Q: What does MACE-MPA-0 (machine-learned potential) give for RuCoAl2 in #123 (P4/mmm ordered phase, 33% dissimilar pairs)?
A: The volume per atom is 12.7 Å³/atom.

Q: What does PBE+U give for rhombohedral BaTiO3 in R3m?
A: The volume per atom is 13.4 Å³/atom.
Experiment gives it a volume of 12.83 Å³/atom (diffraction).

Q: What does PET-MAD-S 1.6 (machine-learned potential) give for CaAl2Si2-type BaCd2As2?
A: The volume per atom is 27.7 Å³/atom.

Task: estimate the MACE-MPA-0 (machine-learned potential) result for Sr2RuPbO6 in I4/m.
Answer: volume per atom 14.5 Å³/atom